Computed values

With rev-vdW-DF2, we obtain for N (P42/mnm) a calculated direct gap E$_{g}$,dir of 6.897 eV. Measurements on N2 (Pa-3) find an optical gap of 8.5 eV (film, 6 K, VUV absorption).
With rVV10, we obtain for CClF$_{3}$ (Cmc2$_{1}$) (at 3 GPa) a calculated direct gap E$_{g}$,dir of 6.419 eV.
Calculations on TiSHCl (R3m) (+1.6% biaxial strain in the (0001) plane, other dimensions held) with B1WC yield a calculated direct gap E$_{g}$,dir of 2.323 eV.
Calculations on scheelite SrWO$_{4}$ ([110] axis strained by +3%, remaining dimensions unchanged) with hybrid DFT (HSE06) yield a calculated direct gap E$_{g}$,dir of 6.056 eV, a strain-induced change in total energy of 4.316 meV/atom and a uniaxial stress σ (positive in tension) of 3.102 GPa.
Calculations on Cd2SnZnO4 (Imm2) with hybrid DFT (HSE06) yield a calculated direct gap E$_{g}$,dir of 1.906 eV.
With DFT-PBEsol, we obtain for Be4Zn2Se5Te (P3m1) (+0.5% biaxial strain in the (0001) plane) a calculated direct gap E$_{g}$,dir of 1.890 eV.
With DFT-PBEsol, we obtain for GaAl$_{2}$Sb$_{3}$ (P3m1) (ordered P3m1 structure with 33% unlike-atom pairs) a calculated direct gap E$_{g}$,dir of 0.363 eV.
With PBEsol+D3(BJ), we obtain for ordered Mg$_{0.5}$Zn$_{0.5}$O (Pna2$_{1}$) a calculated direct gap E$_{g}$,dir of 2.094 eV. In the lab, Mg0.5Zn0.5O (alloy, P63mc) shows a band gap of 4.5 eV (film).
With MN12-SX, we obtain for C$_{2}$N$_{4}$O$_{4}$Te$_{3}$ (C2/c) (at 3 GPa) a calculated direct gap E$_{g}$,dir of 1.056 eV.
Calculations on α-BaCu$_{2}$Se$_{2}$ (biaxially strained by -1.5% in the (001) plane) with DFT (r2SCAN) yield a calculated direct gap E$_{g}$,dir of 0.994 eV. In the lab, unstrained BaCu2Se2 (Pnma) shows a band gap of 1.63 eV (diffuse reflectance).
With MVS, we obtain for Tl$_{3}$Bi$_{3}$Te$_{5}$Se (Cm) a calculated direct gap E$_{g}$,dir of 1.051 eV.
Calculations on ordered Ga$_{0.625}$Al$_{0.375}$P (Amm2) with DD-PBE0 yield a calculated direct gap E$_{g}$,dir of 2.154 eV.
Calculations on Mg2TaN3 (Cmce) with DSH yield a calculated direct gap E$_{g}$,dir of 2.943 eV.
With DFT (r2SCAN), we obtain for AuSbO$_{2}$ (R$\bar{3}$m) (remark: doubtful: the gap is so narrow that the bands may be crossed or inverted) a calculated direct gap E$_{g}$,dir of 1.782 eV.
With hybrid DFT (HSE06), we obtain for orthorhombic perovskite BiInO$_{3}$ (Pna2$_{1}$) (biaxially strained by +2.25% in the (100) plane) a calculated direct gap E$_{g}$,dir of 4.341 eV and a median optical excitation energy of 7.322 eV.
Calculations on C$_{4}$H$_{10}$N$_{2}$O$_{4}$ (P2$_{1}$2$_{1}$2$_{1}$) (biaxially strained by -1.5% in the (001) plane) with DD-RSH-CAM yield a calculated direct gap E$_{g}$,dir of 9.766 eV. Measurements on unstrained C4H10N2O4 (P212121) find an optical gap of 5.1 eV (single crystal, UV-vis absorbance and diffuse reflectance edge).